Fe$_2$MgO$_4$ (space group Cmcm, no. 63) by r²SCAN+U => volume 9.8 Å³ per atom [expt.: Fe2MgO4 (P4122): volume = 9.98 Å³/atom (diffraction)]
NaKSiF$_6$ (space group Pnma, no. 62) by DFT-r2SCAN => volume 13.4 Å³ per atom [expt.: volume = 13.94 Å³/atom (diffraction)]
BiGa$_4$As$_3$ (space group P$\bar{4}$3m, no. 215) by r²SCAN+rVV10 => volume 24.6 Å³ per atom
Zn$_2$CsHP$_2$O$_8$ (space group Cmce, no. 64) by DFT-r2SCAN => volume 14.6 Å³ per atom
BaMn$_2$P$_2$O$_8$ (space group R$\bar{3}$, no. 148) by r²SCAN+U => volume 12.7 Å³ per atom
MnF4 (space group I41/a) by r²SCAN+U => volume 12.1 Å³ per atom
CeB$_2$O$_4$Cl (space group P$\bar{1}$, no. 2) by r²SCAN+U => volume 13.4 Å³ per atom [expt.: volume = 13.26 Å³/atom (diffraction)]
NdO$_2$H$_2$Cl (space group P2$_1$/m, no. 11) by DFT-r2SCAN => volume 12.7 Å³ per atom [expt.: volume = 12.58 Å³/atom (diffraction)]
α-GaO$_2$H (space group Pnma, no. 62) by DFT-r2SCAN => volume 8.2 Å³ per atom [expt.: volume = 8.19 Å³/atom (diffraction)]
VCu$_3$Te$_2$S$_2$ (space group Cmm2, no. 35) by DFT-r2SCAN => volume 22.5 Å³ per atom
InS (space group I4/mmm) by DFT-r2SCAN => volume 22.3 Å³ per atom [expt.: InS (Pnnm): volume = 23.29 Å³/atom (diffraction)]
Nb$_2$O$_3$ (space group C2/c, no. 15) by DFT-r2SCAN => volume 11.3 Å³ per atom
SnZnCu$_2$Se$_2$S$_2$ (space group Fmm2, no. 42) by DFT-r2SCAN => volume 21.4 Å³ per atom
ZrSe$_2$S (space group P2$_1$/m, no. 11) by r²SCAN+rVV10 => volume 22.8 Å³ per atom
PaCs$_2$F$_7$ (space group C2/c, no. 15) by DFT-r2SCAN => volume 18.4 Å³ per atom [expt.: volume = 18.07 Å³/atom (100 K, diffraction)]
TlCdFeF6 (space group P-31c) by r²SCAN+U => volume 17.7 Å³ per atom
TlBF4 (space group Pnma) by DFT-r2SCAN => volume 15.4 Å³ per atom [expt.: volume = 16.96 Å³/atom (diffraction)]
Sr3TiRuO7 (space group I4mm) by DFT-r2SCAN => volume 13.0 Å³ per atom
CdMgTeSe (space group Cc, no. 9) by r²SCAN+rVV10 => volume 30.4 Å³ per atom
Na$_3$Sc$_2$B$_3$O$_9$ (space group R$\bar{3}$c, no. 167) by DFT-r2SCAN => volume 12.5 Å³ per atom [expt.: volume = 12.53 Å³/atom (293 K, diffraction)]
SnRhNb half-Heusler by DFT-r2SCAN => volume 19.5 Å³ per atom [expt.: volume = 19.21 Å³/atom (diffraction)]
PtIn6Si2O9 (space group Fm-3m) by DFT-r2SCAN => volume 13.7 Å³ per atom
L12 Ni$_3$Si by DFT-r2SCAN => volume 10.4 Å³ per atom
RhZr (space group Cmcm, no. 63) by DFT-r2SCAN => volume 18.1 Å³ per atom [expt.: RhZr (Pm-3m): volume = 17.89 Å³/atom (diffraction)]
ZrHf$_2$C$_2$ (space group R$\bar{3}$m, no. 166) by DFT-r2SCAN => volume 15.2 Å³ per atom
V$_3$TiO$_8$ (space group Cc, no. 9) by r²SCAN+U => volume 11.6 Å³ per atom
Ga2Te3 (space group I41md) by r²SCAN+rVV10 => volume 34.6 Å³ per atom
RbSrCO$_3$F (space group P$\bar{6}$m2, no. 187) by DFT-r2SCAN => volume 16.6 Å³ per atom [expt.: volume = 16.65 Å³/atom (293 K, diffraction)]
MnZn$_3$Se$_4$ (space group I$\bar{4}$2m, no. 121) by DFT-r2SCAN => volume 23.4 Å³ per atom
Ca$_2$H$_3$Br (space group P$\bar{3}$m1, no. 164) by DFT-r2SCAN => volume 15.0 Å³ per atom
Bi3In3Se8 (space group R-3m) by r²SCAN+rVV10 => volume 29.9 Å³ per atom
TaCu$_2$LaBa$_2$O$_8$ (space group P4/mmm, no. 123) by DFT-r2SCAN => volume 13.6 Å³ per atom [expt.: volume = 13.55 Å³/atom (diffraction)]